First-principles data

Hg4Ca2Ba in Immm by SevenNet-l3i5 (machine-learned potential) -> cell volume per atom 31.9 Å^3/atom
Rb2AgBiBr6 in Fm-3m, +2% uniaxial strain along [111] by PET-OMat-S (machine-learned potential) -> cell volume per atom 37.3 Å^3/atom
ZrSe2 (zirconium diselenide) in R-3m by r2SCAN+rVV10 -> cell volume per atom 26.4 Å^3/atom
LaYO3 (lanthanum yttrium oxide) in P-6m2, -1.6% biaxial strain parallel to (0001) by DFT-LDA -> cell volume per atom 19.3 Å^3/atom
YLaNa2S4 in I-4m2 by PET-MAD-S 1.6 (machine-learned potential) -> cell volume per atom 23.9 Å^3/atom
SnPb4S3Se2 in I4/mmm, under 4 GPa pressure by DFT-LDA -> cell volume per atom 23.9 Å^3/atom
Ni4Co15Fe in P4/mmm by MEAM (force field) -> cell volume per atom 11.1 Å^3/atom
ordered Ta1.5Nb0.5Mo in I4/mmm, -0.5% biaxial strain parallel to (001) by SG4 -> cell volume per atom 16.7 Å^3/atom
CaMgGa4 in P6/mmm by PET-OMAD-S (machine-learned potential) -> cell volume per atom 19.3 Å^3/atom
SnC (tin carbide) in P63mc, -0.8% uniaxial strain parallel to [11-20] by optB88-vdW -> cell volume per atom 16.7 Å^3/atom
C14H18Au2Cl4N2 in C2/m, +1.5% biaxial strain parallel to (001) by HSE06+D3 -> cell volume per atom 11.7 Å^3/atom; vs expt.: unstrained C14H18Au2Cl4N2 (C2/m): volume = 11.88 Å³/atom (298 K, diffraction)
Ni8Co2Ir in C2/m, -3% uniaxial strain parallel to [010] by DFT (PBEsol) -> cell volume per atom 10.7 Å^3/atom
C8H6N2O2S4 in P-1 by r2SCAN+D3(BJ) -> cell volume per atom 12.2 Å^3/atom; vs expt.: volume = 12.81 Å³/atom (298 K, diffraction)
As4GeS8 in F-43m, under 4.5 GPa pressure by LAK -> cell volume per atom 21.7 Å^3/atom
NbO2 in I41/a by DFT (PBEsol) -> cell volume per atom 11.5 Å^3/atom
CaCu4In2Sn in R-3m by HSE03 -> cell volume per atom 20.0 Å^3/atom
TiCuN2 in Pnma by PET-OMat-S (machine-learned potential) -> cell volume per atom 11.1 Å^3/atom
AlNi12P3 in P4/mmm, under 6 GPa pressure by HSE06 hybrid DFT -> cell volume per atom 10.1 Å^3/atom
AuNiBa6 in P-31c by PET-OMat-S (machine-learned potential) -> cell volume per atom 50.9 Å^3/atom
C6H6BFO2 in P21/c, -1% biaxial strain in the (010) plane by rVV10 -> cell volume per atom 9.2 Å^3/atom; vs expt.: unstrained C6H6BFO2 (P21/c): volume = 10.13 Å³/atom (294 K, diffraction)
Lu2Sr3O5Te in P4/mmm by r2SCAN meta-GGA -> cell volume per atom 19.0 Å^3/atom
InCa3NSb2 in Immm by MACE-MPA-0 (machine-learned potential) -> cell volume per atom 25.1 Å^3/atom
AlNiTa6 in Pm-3 by r2SCAN+rVV10 -> cell volume per atom 16.6 Å^3/atom
Pd5Ti3 in P4/mmm, under 5 GPa pressure by PET-OMat-S (machine-learned potential) -> cell volume per atom 15.2 Å^3/atom